half-Heusler LuNiSb in F-43m by GGA-PBEsol → arithmetic mean of the Voigt and Reuss shear moduli 67.70 GPa, Hill-averaged Young's modulus 167.9 GPa, single-crystal elastic constant C11 212.3 GPa, single-crystal elastic constant C12 55.18 GPa, single-crystal elastic constant C44 61.29 GPa
rock-salt ZrN in Fm-3m, No. 225 by PET-OMAD-S (machine-learned potential) → arithmetic mean of the Voigt and Reuss shear moduli 134.1 GPa, Hill-averaged Young's modulus 339.1 GPa, single-crystal elastic constant C11 530.4 GPa, single-crystal elastic constant C12 94.76 GPa, single-crystal elastic constant C44 95.86 GPa, Poisson's ratio (Voigt–Reuss–Hill average) 0.265; vs experiment: shear modulus = 153 GPa (rock salt, average shear modulus), Young's modulus = 510 GPa (fcc), C11 = 471 GPa (295 K, neutron scattering), C12 = 88 GPa (295 K, neutron scattering), C44 = 138 GPa (rock salt), Poisson's ratio = 0.22 (sound velocity)
alpha-Sn in Fd-3m, No. 227 by GGA-PBEsol → arithmetic mean of the Voigt and Reuss shear moduli 21.37 GPa, Hill-averaged Young's modulus 54.67 GPa, single-crystal elastic constant C11 61.56 GPa, single-crystal elastic constant C12 31.17 GPa, single-crystal elastic constant C44 26.85 GPa, Poisson's ratio (Voigt–Reuss–Hill average) 0.279; vs experiment: C11 = 69 GPa (gray tin, 300 K), C12 = 29.3 GPa (gray tin), C44 = 36.2 GPa (semiconducting form); Sn (I41/amd): shear modulus = 19 GPa (single crystal); Sn (tetragonal, I41/amd): Young's modulus = 49.9 GPa, Poisson's ratio = 0.33 (298 K)
Al3PN2 in I-4m2 by PET-OMAD-S (machine-learned potential) → arithmetic mean of the Voigt and Reuss shear moduli 68.17 GPa, Hill-averaged Young's modulus 176.6 GPa, single-crystal elastic constant C11 228.6 GPa, single-crystal elastic constant C12 83.26 GPa, single-crystal elastic constant C13 119.2 GPa, single-crystal elastic constant C33 193.3 GPa
BaCu2Se2 in I4/mmm, No. 139 by GGA-PBEsol → arithmetic mean of the Voigt and Reuss shear moduli 24.74 GPa, Hill-averaged Young's modulus 65.92 GPa, single-crystal elastic constant C11 121.8 GPa, single-crystal elastic constant C12 26.54 GPa, single-crystal elastic constant C13 47.26 GPa
AlWCN in P3m1, No. 156 by PET-MAD-S 1.6 (machine-learned potential) → arithmetic mean of the Voigt and Reuss shear moduli 90.40 GPa, Hill-averaged Young's modulus 239.8 GPa, single-crystal elastic constant C11 371.1 GPa, single-crystal elastic constant C12 160.2 GPa, single-crystal elastic constant C13 124.9 GPa, single-crystal elastic constant C33 519.5 GPa
Mg3ZnO4 in Pm-3m, No. 221 by GGA-PBEsol → arithmetic mean of the Voigt and Reuss shear moduli 110.2 GPa, Hill-averaged Young's modulus 270.6 GPa, single-crystal elastic constant C11 284.1 GPa, single-crystal elastic constant C12 106.8 GPa, single-crystal elastic constant C44 127.4 GPa
InAlAsSb in P3m1, No. 156 by PET-OMAD-S (machine-learned potential) → arithmetic mean of the Voigt and Reuss shear moduli 24.96 GPa, Hill-averaged Young's modulus 64.49 GPa, single-crystal elastic constant C11 86.50 GPa, single-crystal elastic constant C12 38.15 GPa, single-crystal elastic constant C13 28.93 GPa, single-crystal elastic constant C33 99.87 GPa
α-Hf by PET-OMAD-S (machine-learned potential) → arithmetic mean of the Voigt and Reuss shear moduli 45.24 GPa, Hill-averaged Young's modulus 117.1 GPa, single-crystal elastic constant C11 154.2 GPa, single-crystal elastic constant C12 62.70 GPa, single-crystal elastic constant C13 61.53 GPa, single-crystal elastic constant C33 175.7 GPa; vs experiment: shear modulus = 55.8 GPa (polycrystal average from elastic constants), Young's modulus = 141 GPa (hcp), C11 = 181 GPa (experimental value quoted from Landolt-Börnstein), C12 = 77 GPa (experimental value quoted from Landolt-Börnstein), C13 = 66.1 GPa (α, hcp, single crystal, 298 K, adiabatic), C33 = 196.9 GPa (single crystal, 300 K)
half-Heusler TiPtGe in F-43m, No. 216 by PET-OMAD-S (machine-learned potential) → arithmetic mean of the Voigt and Reuss shear moduli 58.25 GPa, Hill-averaged Young's modulus 155.3 GPa, single-crystal elastic constant C11 205.9 GPa, single-crystal elastic constant C12 130.0 GPa, single-crystal elastic constant C44 77.64 GPa, Poisson's ratio (Voigt–Reuss–Hill average) 0.333
Hf2ZrC3 in I4/mmm, No. 139 by PET-OMAD-S (machine-learned potential) → arithmetic mean of the Voigt and Reuss shear moduli 150.8 GPa, Hill-averaged Young's modulus 369.2 GPa, single-crystal elastic constant C11 419.5 GPa, single-crystal elastic constant C12 167.7 GPa, single-crystal elastic constant C13 83.08 GPa, single-crystal elastic constant C33 504.3 GPa
rhombohedral GeTe, -3% uniaxial strain along [1-100] by GGA-PBEsol → arithmetic mean of the Voigt and Reuss shear moduli 32.67 GPa, Hill-averaged Young's modulus 78.72 GPa, elastic strain energy 5.896 meV per atom, longitudinal stress in uniaxial tension (+) or compression (−) -2.343 GPa, Poisson's ratio (Voigt–Reuss–Hill average) 0.205, longitudinal wave velocity of the polycrystalline aggregate 3.704 km/s; vs experiment: unstrained GeTe (R3m): shear modulus = 20 GPa (resonant ultrasound spectroscopy at room temperature), Young's modulus = 50.9 GPa (resonant ultrasound spectroscopy at room temperature), Poisson's ratio = 0.27 (resonant ultrasound spectroscopy at room temperature), longitudinal speed of sound = 3437 m/s, or 3.437 km/s
T2-MgAl2C2 in P-3m1, No. 164, -1% uniaxial strain along [11-20] by GGA-PBEsol → arithmetic mean of the Voigt and Reuss shear moduli 96.27 GPa, Hill-averaged Young's modulus 235.3 GPa, elastic strain energy 0.956 meV per atom, longitudinal stress in uniaxial tension (+) or compression (−) -2.587 GPa, Poisson's ratio (Voigt–Reuss–Hill average) 0.222
TiO in P6_3/mmc, No. 194 by PET-OMAD-S (machine-learned potential) → arithmetic mean of the Voigt and Reuss shear moduli 175.9 GPa, Hill-averaged Young's modulus 422.2 GPa, single-crystal elastic constant C11 431.0 GPa, single-crystal elastic constant C12 129.1 GPa, single-crystal elastic constant C13 113.0 GPa, single-crystal elastic constant C33 550.2 GPa
AuCu3-type ScIn3 in Pm-3m, No. 221 by PET-OMAD-S (machine-learned potential) → arithmetic mean of the Voigt and Reuss shear moduli 26.52 GPa, Hill-averaged Young's modulus 69.77 GPa, single-crystal elastic constant C11 95.53 GPa, single-crystal elastic constant C12 46.62 GPa, single-crystal elastic constant C44 28.00 GPa, Poisson's ratio (Voigt–Reuss–Hill average) 0.315
Pb3Se2Te in P-3m1, No. 164 by GGA-PBEsol → arithmetic mean of the Voigt and Reuss shear moduli 29.01 GPa, Hill-averaged Young's modulus 73.04 GPa, single-crystal elastic constant C11 87.79 GPa, single-crystal elastic constant C12 24.81 GPa, single-crystal elastic constant C13 39.39 GPa